Lattice constant c: theory against experiment

hexagonal YPdAl (P-62m)
- calculated, DFT-PBE: 4.061 Å
- calculated, DFT-PBEsol: 3.828 Å
- calculated, DFT-r2SCAN: 3.853 Å
- expt.: 3.943 Å (300 K, X-ray powder diffraction)

1T-CrTe2 (P-3m1)
- calculated, DFT-PBEsol: 5.986 Å
- calculated, r2SCAN+D4: 6.127 Å
- calculated, optB88-vdW: 6.147 Å
- calculated, DFT-r2SCAN: 6.237 Å
- calculated, vdW-DF-cx: 6.016 Å
- calculated, DFT-PBE: 6.21 Å
- calculated, PBE0: 6.09 Å
- calculated, DFT (LDA): 5.901 Å
- expt.: 6.1 Å (1T, quoted from earlier experiment)
- expt.: 6.02 Å (single crystal, 120 K, single-crystal X-ray diffraction)
- expt.: 6.026 Å (1.6 K, neutron powder diffraction)

cinnabar (HgS) (P3221)
- calculated, r2SCAN+D3(BJ): 9.556 Å
- calculated, DFT-PBEsol: 9.411 Å
- calculated, DFT-r2SCAN: 9.647 Å
- calculated, rev-vdW-DF2: 9.543 Å
- calculated, rVV10: 9.7 Å
- calculated, HSE06+D3: 9.618 Å
- calculated, r2SCAN+rVV10: 9.535 Å
- calculated, PBE+D3(BJ): 9.51 Å
- expt.: 9.489 Å (α (cinnabar))
- expt.: 9.497 Å (cinnabar)
- expt.: 9.52 Å (cinnabar type (B9))

PrOBr (P4/nmm)
- calculated, DFT-PBEsol: 8.003 Å
- calculated, DFT-PBE: 9.01 Å
- expt.: 7.487 Å

ErFe4Al8 (I4/mmm)
- calculated, DFT-PBE: 5.016 Å
- expt.: 5.04 Å (ThMn12 type, X-ray diffraction)

Na2HgO2 (I4/mmm)
- calculated, DFT-PBEsol: 13.35 Å
- calculated, DFT-r2SCAN: 13.35 Å
- calculated, DFT-PBE: 13.48 Å
- expt.: 13.3 Å (diffraction)
- expt.: 13.32 Å (diffraction)

C3H12BN (R3m)
- calculated, rVV10: 5.781 Å
- expt.: 5.892 Å (150 K, diffraction)

Rh2FeSn (I4/mmm)
- calculated, vdW-DF2: 7.266 Å
- calculated, DFT-PBEsol: 7.013 Å
- calculated, HSEsol: 6.865 Å
- calculated, PBE0: 6.904 Å
- calculated, rVV10: 7.143 Å
- calculated, revPBE+D3: 6.997 Å
- calculated, DFT-r2SCAN: 6.991 Å
- calculated, DFT (LDA): 6.98 Å
- expt.: 6.912 Å (tetragonally distorted Heusler, 293 K)
- expt.: 6.91 Å

YI3 (R-3)
- calculated, PBE+D3(BJ): 20.66 Å
- calculated, HSE06+D3: 21.56 Å
- expt.: 20.88 Å (powder, Debye-Scherrer X-ray diffraction)
- expt.: 20.81 Å (trigonal)

alpha-Ca2SiO4 (P-3m1)
- calculated, DFT-r2SCAN: 6.773 Å
- calculated, DFT-PBEsol: 6.749 Å
- expt.: 7.307 Å (α, 1773 K, X-ray powder diffraction)

D019 Fe3Ge
- calculated, DFT-r2SCAN: 4.23 Å
- calculated, DFT-PBE: 4.228 Å
- calculated, DFT-PBEsol: 4.145 Å
- expt.: 4.22 Å (hexagonal D0_19 (ε))
- expt.: 4.226 Å
- expt.: 4.222 Å (diffraction)

YbNi5 (P6/mmm)
- calculated, DFT-PBEsol: 3.883 Å
- expt.: 3.959 Å (D2d)
- expt.: 3.976 Å (diffraction)